Computed values

With an optimally tuned hybrid with spin-orbit coupling, we obtain for chalcopyrite AgAlS2 a calculated electronic band gap of 3.8 eV. When it is measured, the band gap is 3.13 eV (chalcopyrite). With r2SCAN+U, we obtain for V3O5 [Cmc21] a calculated electronic band gap of 0.5 eV. When V3O5 (P2/c) is measured, the optical gap is 0.62 eV (298 K). Calculations on SnOS [Pm] with r2SCAN+rVV10 yield a calculated electronic band gap of 1.5 eV. With HSE06, we obtain for LaMoN3 [Pna21] a calculated electronic band gap of 1.7 eV. Calculations on V2P [Pnnm] (nonmagnetic calculation) with r2SCAN yield a calculated electronic band gap of 0.0 eV. Calculations on Hf5Ti2B2 [Pmmn] with r2SCAN yield a calculated electronic band gap of 0.0 eV. Calculations on Cs3Er2Br3Cl6 [P-3m1] with HSE06 (remark: 4f levels left out) yield a calculated electronic band gap of 5.7 eV. Calculations on Li15Au [P-6m2] with HSE06 yield a calculated electronic band gap of 0.0 eV. With HSE06, we obtain for Ag7Zn7Fe3GaO3F27 [P3] a calculated electronic band gap of 2.9 eV. Calculations on scheelite-type ScVO4 [I41/a] with HSE06 yield a calculated electronic band gap of 4.0 eV. In experiments on ScVO4 (I41/amd), the optical gap is 3.49 eV (77 K, lowest band of the luminescence excitation spectrum). With r2SCAN, we obtain for Li2Sc3AsS4 [R-3m] a calculated electronic band gap of 0.2 eV. Calculations on Ni3TiO5 [R-3m] with r2SCAN+U yield a calculated electronic band gap of 3.0 eV. With r2SCAN, we obtain for Cr3BC [Cmcm] a calculated electronic band gap of 0.0 eV. Calculations on VCrGaN [P63mc] with r2SCAN yield a calculated electronic band gap of 0.0 eV. Calculations on Hf2Co3IrIn2 [Pn-3m] with r2SCAN yield a calculated electronic band gap of 0.0 eV. Calculations on PSe2 [P21] with HSE06 yield a calculated electronic band gap of 1.7 eV.